Simulation summary

Within MACE-MPA-0 (machine-learned potential), MnLa2Ba2O6 [I4/mmm] is found to have an average volume per atom of 18 Å3/atom.
ZrSi2N4 [Pm] was studied in DFT-PBE, where its average volume per atom equals 12 Å3/atom.
GaBP2 [P-4m2] was studied in PBEsol+D3(BJ), where its average volume per atom equals 15 Å3/atom.
Within PET-OMat-S (machine-learned potential), ReW3 [Immm] is found to have a compression modulus of 303 GPa.
fluorite-type cobalt disilicide [Fm-3m] (under 6 GPa) was studied in DFT-PBE, where its average volume per atom equals 13 Å3/atom. Experimentally, CoSi2 (Fm-3m) at ambient pressure has a volume of 12.87 Å³/atom (diffraction).
Sn3SSe5 [P3m1] was studied in PBE+D3, where its hole conductivity effective mass (directional harmonic mean) equals 0.545 m_0.
Al4SeS3 [P3m1] (on the lattice of Ga4SeS3) was studied in HSE06@PBE, where its calculated band gap equals 1.8 eV.
Within DFT-PBEsol, ordered Ba0.5Sr0.5TiO3 [Pm] (biaxially strained by -0.8% in the (100) plane) is found to have a CBM effective mass of 0.58 m_0.
Within MACE-MPA-0 (machine-learned potential), ZnCoPb2O4 [P4/mmm] is found to have an average volume per atom of 16 Å3/atom.
ZrLaBr2 [R3m] (biaxially strained by +1% in the (0001) plane) was studied in PBE+D3(BJ), where its average volume per atom equals 29 Å3/atom.
A 2D slab of Bi2SnTe4 (lattice parameters set to GeBi2Te4 values) was studied in PET-MAD-S 1.6 (machine-learned potential), where its lowest ω_opt(Γ) (< 0 if imaginary) equals 25.87 cm^-1.
Within DFT-r2SCAN, a 2D slab of VS2 (vanadium disulfide) (biaxially strained in plane by +2%) is found to have a maximum local spin moment of 0.966 μB, an energy difference ΔE with respect to the unstrained lattice of 10.04 meV per atom and a mean in-plane 2D stress (positive = tensile) of 2.640 N/m.
Pb2CGe [Pm] was studied in DFT-PBEsol, where its crystal density equals 9.558 g/cm³, its mean nearest-neighbor separation equals 2.273 Å, its lattice parameter along the a axis equals 7.818 Å, its cell length b equals 2.876 Å, its c equals 7.855 Å and its ∠(a, c) of the conventional cell equals 100.9 °.
Within DFT-PBE, Nb2TaHf3C6 [P-3m1] is found to have a heat of formation of -0.8 eV atom⁻¹.
Within DFT-PBEsol, RbNdTe2 [R-3m] is found to have an average volume per atom of 38 Å3/atom. Experimentally, it has a volume of 38.70 Å³/atom (diffraction).
Within DFT-PBEsol, MoNi3 [Pmmn] is found to have a heat of formation of -0.1 eV atom⁻¹.
AlHf4GeC2 [P-6m2] was studied in PET-OMat-S (machine-learned potential), where its heat of formation equals -0.8 eV atom⁻¹.
ordered Na0.5Li0.5TaO3 [Cmmm] was studied in DFT-PBE, where its average volume per atom equals 12 Å3/atom.
Within GFN1-xTB (tight binding), AgCuBr2 [R-3m] is found to have a CBM effective mass of 0.41 m_0.
Within DFT-PBE, NbMnSi [P-62m] is found to have a net magnetic moment μ of 0.2 μB per atom.
Within DFT-PBE, ordered AlP0.75As0.25 [Cm] is found to have a calculated smallest valence-to-conduction band gap at the same k-point of 1.722 eV.
Within DFT (LDA), VBiSe4 [P-6m2] (biaxially strained by +1.5% in the (0001) plane) is found to have an electronic DOS in a window of about ±0.2 eV centered on the Fermi energy of 0.737 states/eV per atom, a spin polarization around the Fermi energy of -26.16 % and a maximum local spin moment of 0.761 μB.
Within DFT (LDA), RuV2TiO6 [R3] (remark: doubtful: it includes the strain energy of another functional's geometry) is found to have a heat of formation of -2.4 eV atom⁻¹.
Within DFT-PBE, a 2D slab of SnSTe is found to have an electronic DOS in a window of about ±0.2 eV centered on the Fermi energy of 0.279 states/eV per atom.
Within PET-OMAD-S (machine-learned potential), LiI [P63mc] is found to have an average volume per atom of 32 Å3/atom. Measurements on LiI (Fm-3m) find a volume of 27.00 Å³/atom (diffraction).
Within GFN1-xTB (tight binding), ordered Ge0.5Sn0.5Si2N4 [P1] (-1.2% axial strain in the [100] direction) is found to have a CBM effective mass of 0.78 m_0.
Within DFT-PBEsol, ScAlB2N4 [P1] (P1 order with 56% unlike pairs) (remark: doubtful: the cells may differ in a second way, such as a distortion that only some of them made, so their differences needn't come from the stated change) is found to have a crystal density of 2.871 g/cm³, a mean nearest-neighbor separation of 1.578 Å, a lattice parameter along the a axis of 5.853 Å, a cell length b of 7.240 Å and a c of 7.286 Å.
HfNCl (hafnium nitride chloride) [R-3m] (biaxially strained by +1.6% in the (0001) plane) was studied in DFT-PBE, where its calculated band gap equals 2.2 eV. When unstrained HfNCl (β, R-3m) is measured, the band gap is 3.5 eV (indirect, approximate).
MnCrSe2 [P-3m1] (under 5 GPa) was studied in DFT (LDA) (remark: not the ground state), where its average volume per atom equals 16 Å3/atom.
Within MACE-MPA-0 (machine-learned potential), YSc2In2N5 [Imm2] is found to have a heat of formation of -1.0 eV atom⁻¹.
ordered Hf0.5Zr0.5O2 [I41/a] was studied in DFT-PBEsol (remark: without LO-TO splitting), where its highest optical phonon frequency at Γ equals 699 cm^-1.
V2Ti3N5 [R-3m] (under 15 GPa) was studied in TPSS (remark: doubtful), where its electronic DOS in a window of about ±0.2 eV centered on the Fermi energy equals 0.468 states/eV per atom.